Calculated properties

| crystal | space group | case | theory | V/N [Å3/atom] | lab value |
|---|---|---|---|---|---|
| cubic PbO (lead monoxide) | #198 | - | vdW-DF3-opt2 | 19.5 | PbO (P4/nmm): volume = 19.67 Å³/atom (182 K, diffraction) |
| Hf2CoPdGe2 | P3m1 | - | LDA | 15.7 | - |
| trigonal Al2Pt2Ir | #164 | - | GGA-PBEsol | 15.0 | - |
| tetragonal Ge (germanium) | #96 | - | GFN1-xTB (tight binding) | 22.4 | volume = 20.45 Å³/atom (diffraction) |
| Ga5P3As2 | Cm | at 1 GPa | MACE-MPA-0 (machine-learned potential) | 21.6 | - |
| monoclinic Sc3YO8 | #8 | - | HSE06 | 11.1 | - |
| monoclinic SbTe2Se3 | #6 | - | r2SCAN-L | 28.9 | - |
| tetragonal perovskite potassium niobium oxide | - | -2% [001] uniaxial strain | GGA-PBEsol | 12.7 | unstrained KNbO3 (P4mm): volume = 12.98 Å³/atom (diffraction) |
| tetragonal Cd3BeTe4 | #121 | - | PET-OMat-S (machine-learned potential) | 32.3 | - |
| WC-type hafnium monosulfide | - | - | PET-MAD-S 1.6 (machine-learned potential) | 17.1 | - |
| rhombohedral Sn4CuPd2 | #166 | (10-10)-plane biaxial strain: +1.6% | r²SCAN | 21.1 | - |
| tetragonal Zn2CuNiAg2Ti2 | #115 | - | HSE06 | 14.6 | - |
| tetragonal PdPtMg2 | #139 | - | WC | 15.5 | - |
| ReO3-type tungstic oxide | - | - | HISS+SOC | 13.3 | WO3 (P21/c): volume = 13.24 Å³/atom (diffraction) |
| monoclinic SnSi4O9 | #5 | - | GGA-PBEsol | 11.1 | - |
| SrAuLiSi2 | I-4m2 | - | GGA-PBEsol | 18.9 | - |